Simulation summary

crystal, symmetry, case, functional, V/N [A^3/atom], experimental value
Cu₃AsO₃, "I4̄3d, #220", -, r2SCAN+U, 15.4, -
Cs₃ScSi₂O₆F₂, "P3̄m1, #164", -, r2SCAN, 17.0, -
lead selenide Pb₂Se₁₁, "P2₁2₁2, #18", -, r2SCAN+rVV10, 28.1, -
ordered Ta₀.₅Nb₀.₅Ni₃, "Pmm2, #25", -, r2SCAN, 12.0, -
hafnium zirconium oxide HfZr₂O₃, "P6̄2m, #189", -, r2SCAN, 12.8, -
Na₅Nd₄Si₄O₁₆F, "I4̄, #82", -, r2SCAN, 13.0, -
Be₇SiN₆, "P4̄m2, #115", -, r2SCAN, 7.2, -
TeO2, C2/c, -, HSE06+D3, 15.1, TeO2 (P41212): volume 14.70 Å³/atom (diffraction)
magnesium aluminum titanium oxide Mg₇AlTi₁₆O₃₂, "P4̄3m, #215", -, r2SCAN, 10.8, -
intermetallic HgCdGa, "I4mm, #107", -, r2SCAN+rVV10, 21.4, -
alpha-MnSe, Fm-3m, -, r2SCAN+U, 20.5, volume 20.66 Å³/atom (diffraction)
TlPO₃, "P4̄2₁c, #114", -, r2SCAN, 18.4, -
intermetallic Re₃Os₄Pt, "P6̄m2, #187", -, r2SCAN, 14.3, -
ordered MnFe₂Ge₀.₂₅Si₀.₇₅, "R3̄m, #166", -, r2SCAN, 11.0, -
ordered Ge₀.₃₁₂₅Si₀.₆₈₇₅, "P1, #1", -, r2SCAN, 20.9, -
Ga₃AsP₃H₃, "Cmc2₁, #36", no spin, HSEsol, 17.2, -
manganese fluoride MnF₃, "R3̄c, #167", -, r2SCAN, 13.5, MnF3 (C2/c): volume 12.55 Å³/atom (diffraction)
scandium zirconium phosphide Sc₄ZrP₅, "P6₃/mmc, #194", -, r2SCAN, 18.7, -
GeSi2H4, P21/c, -, r2SCAN, 17.2, -
copper scandium sulfide CuScS₂, "P3m1, #156", -, r2SCAN, 18.1, volume 18.40 Å³/atom (diffraction)
h-YInO₃, -, -, r2SCAN, 14.0, volume 13.86 Å³/atom (diffraction)
Hf₂N₂Te, "P3̄m1, #164", -, r2SCAN, 16.4, -
MgZnSi2As4, I-4, -, r2SCAN, 22.4, -
lead copper selenide Pb₄Cu₂Se₅, "P3̄m1, #164", -, r2SCAN, 25.6, -
ordered BaYZr₀.₅Ti₀.₅N₃, "C2, #5", -, HSEsol, 16.1, -
Ta2WRe, Fm-3m, -, r2SCAN, 16.4, -
ordered Na₂Ga₀.₅Al₀.₅TaO₅, "Pmc2₁, #26", -, r2SCAN, 12.1, -
chalcopyrite CaGeN₂, -, -, r2SCAN, 13.2, -
intermetallic Dy₂Ir₂In, "P4/mbm, #127", -, r2SCAN, 21.2, -
titanium tin oxide TiSn₅O₁₂, "P4̄2₁m, #113", -, HSE06, 11.7, -
intermetallic Mg₃Rh₄Al, "I4₁/amd, #141", -, r2SCAN, 14.3, -
intermetallic Ni₃Cu₅Zn₅Ga₂, "P4mm, #99", -, r2SCAN, 12.5, -